Computed values

+2% strained Pd₃Ru/Ru(0001) surface; our DFT code (PBE); lowest exchange energy E_ex with the second layer: 1.08 eV; height of OH above the scaling line: -0.29 eV; ORR overpotential: 1.68 V; hydrogen overpotential: 0.24 V
Ag2IBr in R-3m; DFT-HSE06; calculated electronic band gap: 1.9 eV
Cu1 O2 Pb1 Tl1 in P2₁/m, No. 11; r2SCAN+rVV10; atomic volume: 21 Å3/atom
CsRb2BN2 in Cmcm; r2SCAN+rVV10; density: 4.10 g/cc; cohesive energy: 3.61 eV/atom
NbN-gated AlN/GaN heterojunction at +0% strain with ten AlN monolayers and In in atomic layer 2 of the channel; our DFT code (LDA) (remark: planes in order from the GaN); 2DEG density: 32.9 10¹²/cm²; minimum intralayer buckling δ_min of the nitride planes: 0.54 Å; depth of the 2DEG in the channel: 3.39 Å; subband splitting ΔE: 0.871 eV
SnSe doped to 10^18.35 cm⁻³ with sodium and grown at 330 °C with the anion chemical potential a fraction 1 of the way from the anion-poor to the anion-rich limit; VASP (PBEsol with hybrid band edges) (remark: an upper limit); log10 of the compensating charge density in e/cm³: 12
Na2SO3 in P-3; G0W0 with spin-orbit coupling; calculated electronic band gap: 8.5 eV
RbInMo2O8 in P-3m1; DFT-r2SCAN; atomic volume: 19 Å3/atom [observed: volume = 18.62 Å³/atom (diffraction)]
Cs1 La3 Sb1 Te1 in I4/mmm, No. 139; DFT-PBE; net magnetic moment μ: 0.0 Bohr magnetons per atom
as-grown Si:Al (Al concentration 10^19 cm⁻³, growth at 800 °C); VASP (PBEsol with hybrid band edges); log10 p (cm^-3): 19.00; acceptor transition level relative to the VBM: 0.0327 eV; log10 of the compensating charge density in e/cm³: 14.52; log10 of the solubility limit in cm⁻³: 18.58; thermodynamic supersaturation: 0.158 eV
as-grown Ge:Ga (Ga concentration 10^19.95 cm⁻³, growth at 650 °C); HSE (25% exact exchange in Si, 33% in Ge) defect energies with mass action; log10 p (cm^-3): 19.95; thermodynamic supersaturation: -0.328 eV
Ru1 Th1 in Cmcm, No. 63; DFT-PBE; density: 12.28 g/cc; cohesive energy: 7.03 eV/atom; density of states at the Fermi level: 0.63 per eV per atom
half-Heusler ZrNiSi; DFT-r2SCAN; calculated electronic band gap: 0.9 eV
GaAs doped to 10^18.85 cm⁻³ with beryllium and grown at 480 °C with the anion chemical potential a fraction 0.8 of the way from the anion-poor to the anion-rich limit; VASP (PBEsol); log10 p (cm^-3): 18.85; log10 of the compensating charge density in e/cm³: 12.62; log10 of the solubility limit in cm⁻³: 20.40; thermodynamic supersaturation: -0.544 eV
half-Heusler MgCuSn; DFT-r2SCAN; density: 5.82 g/cc; energy relative to the most stable decomposition products: -33 meV atom⁻¹; cohesive energy: 3.14 eV/atom; density of states at the Fermi level: 0.33 per eV per atom
In3 Ni2 in P3̄m1, No. 164; DFT-r2SCAN; density: 8.72 g/cc; energy relative to the most stable decomposition products: -21 meV atom⁻¹; cohesive energy: 3.52 eV/atom; density of states at the Fermi level: 0.31 per eV per atom
Ge1 Tc2 W1(111) surface in Fm3̄m, No. 225; r2SCAN+rVV10; surface energy: 3.0 J/m^2
Ce2PON in P3m1, (01-13) surface; DFT-r2SCAN (remark: may be polar); surface energy: 1.1 J/m^2
double perovskite Sr₂YTaO₆; DFT-r2SCAN; density: 6.38 g/cc; energy relative to the most stable decomposition products: -45 meV atom⁻¹; cohesive energy: 6.74 eV/atom
Au1 Mo1 Ta2 in Fm3̄m, No. 225; r2SCAN+rVV10; atomic volume: 17 Å3/atom
Hf1 Sb1 Th1 in I4/mmm, No. 139; DFT-r2SCAN; net magnetic moment μ: 0.0 Bohr magnetons per atom
Cu1 Hf2 Sb3 in P4̄m2, No. 115; DFT-r2SCAN; net magnetic moment μ: 0.0 Bohr magnetons per atom
La2 O2 Te1 in I4/mmm, No. 139; DFT-HSE06; calculated electronic band gap: 2.8 eV
Ca2 Ge4 Mg4 Sm1(001) surface in Immm, No. 71; DFT-r2SCAN; surface energy: 0.8 J/m^2